Computed values

Calculations on tetragonal YTi2TaO8 (space group I-4m2) (on the lattice of LaTi2TaO8) with DFT-r2SCAN yield a theoretical smallest direct gap of 3.096 eV.

Calculations on Tl2PtCl6 (space group Fm-3m) with DFT-HSE06 yield a theoretical smallest direct gap of 2.752 eV.

Calculations on monoclinic Mg3ZnO4 (space group C2/m) (+1.6% biaxial strain in the (010) plane) with DFT (LDA) yield a theoretical smallest direct gap of 3.462 eV.

Calculations on trigonal MgIn2SnO6 (space group P-3m1) with DD-RSH-CAM+SOC yield a theoretical smallest direct gap of 2.355 eV.

With DD-r2SCANH, we obtain for tetragonal BaLuO2Cl (space group P4mm) a theoretical smallest direct gap of 6.164 eV.

Calculations on tetragonal Be2SnGeAs4 (space group I-4) (+1% biaxial strain in the (001) plane) with DFT-HSE06 yield a theoretical smallest direct gap of 1.597 eV, an energy relative to the unstrained cell of 1.775 meV/atom and a mean in-plane stress, positive in tension of 1.344 GPa.

With DFT-HSE06, we obtain for monoclinic SiSn (space group Cm) (remark: doubtful) a theoretical smallest direct gap of 0.503 eV.

Calculations on monoclinic Sc2AlN3 (space group C2/m) with DD-r2SCANH yield a theoretical smallest direct gap of 2.552 eV.

With r2SCAN+D3(BJ), we obtain for orthorhombic Al3P2As (space group Imm2) (+1.6% biaxial strain in the (001) plane) a theoretical smallest direct gap of 1.975 eV.

Calculations on Cs2Ga2BrCl5 (space group P1) (+2% biaxial strain in the (001) plane) with HSE12s yield a theoretical smallest direct gap of 4.845 eV.

Calculations on BaS2 (space group Immm) (+1.2% biaxial strain in the (010) plane) with DD-PBE0 yield a theoretical smallest direct gap of 2.939 eV.

Calculations on Cs2TiF4Cl2 (space group C2/m) (at 1 GPa) with HISS yield a theoretical smallest direct gap of 5.674 eV.

With PBE0, we obtain for cubic TiPdGe (space group F-43m) a theoretical smallest direct gap of 2.706 eV.

Calculations on RbNaZn2As2 (space group P-3m1) (on the lattice of RbNaZn2P2) with GW (G₀W₀@HSE06) yield a theoretical smallest direct gap of 1.493 eV.

As measured, Ba2ScSbO6 (Fm-3m) has a band gap of 4.2 eV (powder, diffuse reflectance). Calculations on double perovskite Ba2ScSbO6 with DFT-PBEsol yield a theoretical smallest direct gap of 3.593 eV.

With DFT-HSE06, we obtain for Mg2Si3GeO10 (space group P-1) a theoretical smallest direct gap of 6.631 eV.